Calculated properties

Compound; Space group; System; Functional; Remark; Result; observed
YBiTe; P4/nmm; -; DFT-r2SCAN; -; volume 30.0 Å³/atom; -
ScNb3WSe8; P6_3/mmc; -; DFT-r2SCAN; -; "density 6.73 g/cm³; energy above competing phases 20 meV/atom; cohesive energy 5.08 eV/atom"; -
BaPtC3; P-3m1; -; DFT-r2SCAN; -; energy of formation -0.20 eV/atom; -
cadmium stannate; Pbam; -; r2SCAN+rVV10; -; volume 12.6 Å³/atom; volume = 12.51 Å³/atom (diffraction)
InAlSi2Te6; R3; -; r2SCAN+rVV10; -; mean electron mass 0.43 m_e; -
WAl3B8; R-3m; -; DFT-r2SCAN; -; net moment 0.00 μB/atom; -
Ba5SrC12O12N12; R32; -; r2SCAN+rVV10; -; "density 3.81 g/cm³; energy above competing phases -5 meV/atom; cohesive energy 6.11 eV/atom"; -
Ba2CuN2; I4/mmm; -; DFT-PBE; -; net moment 0.18 μB/atom; -
antiperovskite Fe3PdN; -; -; DFT-r2SCAN; -; "largest atomic moment 2.70 μB; magnetisation 1.80 T; size of the spin polarisation at Fermi level 80 %; lead of parallel spins over the best other order 115 meV per magnetic atom"; -
LiNbMoO6; Pc; -; DFT-HSE06; -; calculated band gap 3.34 eV; -
Sr5Ni2Se3; Cmmm; -; DFT-r2SCAN; -; volume 30.1 Å³/atom; -
Sr4As2O; I4/mmm; -; r2SCAN+rVV10; -; volume 27.1 Å³/atom; -
LiInGa; Pnma; -; r2SCAN, for the best-conducting or the mean polarisation; above a zero of ε1 at 1.07 eV that is too damped to count; energy of the lowest plasmon for the best-conducting or the mean polarisation 12.22 eV; -
RbLi2P; Pmmn; -; DFT-r2SCAN; -; volume 23.4 Å³/atom; -
K2HgSe2; Pbam; -; r2SCAN+rVV10; -; "lowest optical vibration at Γ 33 cm⁻¹; highest vibration at Γ, with the longitudinal shift 268 cm⁻¹"; -
Zr7Zn; P-6m2; -; DFT-PBEsol; -; resistivity at 300 K of a square wire 8 nm wide 149.4 μΩ cm; -
MgPdGa; Pnma; -; DFT-r2SCAN; -; "share of sunlight that a flat surface absorbs 31 %; plasmonic quality −ε1/ε2 at 633 nm 0.82; reflectance at 633 nm 71 %; transmittance of daylight through a film 10 nm thick 31 %; contrast of the reflectance between polarisations at 633 nm 6 points; ratio of the second-greatest to the greatest of the three principal plasma energies 0.74"; -
TmOCl; R-3m; -; vdW-DF-cx; 4f moments left out; net moment of a free layer 0 μB per nm²; -
ErMgZn2; Fm-3m; -; DFT-PBEsol; -; "mean linear thermal expansion at 300 K in the full quasi-harmonic approximation by PBEsol 16.8 10⁻⁶/K; share of the other modes' expansion at 300 K that stiffening modes cancel, by PBEsol 0.0 %; adiabatic warming under pressure at 300 K by PBEsol 6.5 K/GPa"; -
Ga2S3; C2/c; -; r2SCAN+rVV10; -; net moment 0.00 μB/atom; -
CaIn5N2; P-3m1; wavelength: 633, thickness: 10; r2SCAN+rVV10, from the optical spectrum; -; plasma energy of the free electrons 4.44 eV; -
CuReN2; P6_3/mmc; spin-paired calculation; DFT-r2SCAN; -; bulk modulus 273 GPa; -
Mg3Cd3O2; P-3m1; -; DFT-r2SCAN; -; energy of formation -1.35 eV/atom; -
lithium zinc phosphide; P6_3mc; -; DFT-r2SCAN; -; density 3.81 g/cm³; -